Calculated properties

[HSE06] monoclinic MnFe2CoNi6 (P21/m, no. 11) (remark: doubtful: it includes the strain energy of another functional's geometry): enthalpy of formation = -0.2 eV/atom
[HSE12] monoclinic ZrTeSe4 (C2/m, no. 12), neutral Zr vacancy, cell size N_atoms = 36 (remark: doubtful: the cell, or its vacuum, may be too small for this result): calculated widest DOS gap near the Fermi level E_F = 0.946 eV, calculated ε(lowest unoccupied) − ε(highest occupied) = 0.946 eV
[HSEsol] rhombohedral In2S2Se (R-3m, no. 166): calculated electronic band gap = 1.1 eV
[PBEsol] trigonal MgYAlGe2 (P3m1, no. 156), (11-20)-oriented surface, film thickness 4.2 Å: E_surf = 1.0 J/m2
[HSE06] orthorhombic Al3PAs2 (Cmc21, no. 36), (110)-oriented surface, film thickness 11.9 Å: EA = 3.6 eV
[HISS] Fe7Ni2, (0001) film, about 7 Å thick ({111} on the underlying cubic axes), with Ru for the outermost Fe (remark: doubtful): electron work function = 4.0 eV
[r2SCAN] tetragonal HfTe4 (P4/mcc, no. 124), (110)-oriented surface, film thickness 18.4 Å: E_surf = 0.1 J/m2
[PBEsol] tetragonal La4YSe5 (I4/m, no. 87), (001)-oriented surface, film thickness 6.0 Å: E_surf = 0.5 J/m2
[PBEsol] Ta2O5 (Pmmn), Cr substituting for Ta, 6.25% Cr (remark: doubtful: differences from other cells or methods may come from unequal k-meshes, smearings or other settings): maximum site-projected spin moment = 0.825 μB
[r2SCAN] tetragonal RuNi2Cu (P4/mmm, no. 123), (110)-oriented surface, film thickness 5.4 Å: DOS near E_F (about ±0.2 eV) = 1.247 states/eV per atom
[HSE06] orthorhombic zinc metavanadate (Amm2, no. 38), (110)-oriented surface, film thickness 7.4 Å: calculated smallest valence-to-conduction band gap at the same k-point = 3.696 eV; vs experiment: bulk ZnV2O6 (C2/m): smallest direct gap 2.6 eV (powder, diffuse reflectance)
[LDA] Ca3Cu2Zn2Sb4 (P-3m1), neutral Zn-on-Cu antisite, 44-atom cell: DOS near E_F (about ±0.4 eV) = 0.206 states/eV per atom
[PBEsol] L21 ZrPd2Sn: mean atomic volume = 18 Å^3/atom
[PET-MAD-S 1.6 (machine-learned potential)] orthorhombic SiCN2 (Pmn21, no. 31): G_H = 156.3 GPa, aggregate Young's modulus Y (VRH) = 374.8 GPa, largest normal-mode wavenumber at the simulation cell's Brillouin-zone center = 1178 cm^-1, mixing energy relative to CN and SiN in the Pnnm structure = 229.5 meV/atom, VRH Poisson's ratio = 0.199, longitudinal sound speed in the polycrystalline material = 11.45 km/s
[r²SCAN+rVV10] orthorhombic Ga5Al2As7 (Imm2, no. 44), Si substituting for Ga (site 3 of 3), 1 out of 10 (remark: doubtful): substitutional energy = 1.7 eV
[LDA] GeSiS3 (P21/c), sheet, 1 layer (remark: doubtful: it includes the strain energy of another functional's geometry): enthalpy of formation = -0.5 eV/atom
[PET-OMAD-S (machine-learned potential)] monoclinic PdCuAgAu5 (C2/c, no. 15): enthalpy of formation = -0.1 eV/atom
[rVV10] monoclinic TiCo2Se3 (P21/m, no. 11), 2D sheet, 2-layer: cleaving energy = 0.5 J/m2
[PBEsol] SnZnCrSe4 (Imma), Ga substituting for Sn, 1 in 4: DOS near E_F (about ±0.4 eV) = 0.257 states/eV per atom, spin polarisation near the Fermi level = 9.44 %, net spin magnetic moment per cell = 10.28 μB, maximum site-projected spin moment = 2.659 μB
[r²SCAN+D3(BJ)-ATM] monoclinic CuSn2GaO4 (C2/m, no. 12), (100)-oriented surface, film thickness 16.9 Å: VBM depth below vacuum = 4.6 eV
[r²SCAN+D3(BJ)-ATM] monoclinic Sr2ScBiO6 (P21/c, no. 14), (010)-oriented surface, film thickness 11.6 Å: VBM depth below vacuum = 6.2 eV
[HSE06] La2FeCoO6 (R-3), Pb substituting for Co, 1 in 4: calculated widest DOS gap near the Fermi level E_F = 1.823 eV, calculated ε(lowest unoccupied) − ε(highest occupied) = 0.000 eV, net spin magnetic moment per cell = 19 μB, maximum site-projected spin moment = 4.106 μB
[rVV10] L12 TiRh3: DOS near E_F (about ±0.4 eV) = 0.898 states/eV per atom
[PBEsol] orthorhombic WSSe (Pmma, no. 51), 2D sheet, layer number N = 1 (remark: doubtful: it includes the strain energy of another functional's geometry): enthalpy of formation = -0.7 eV/atom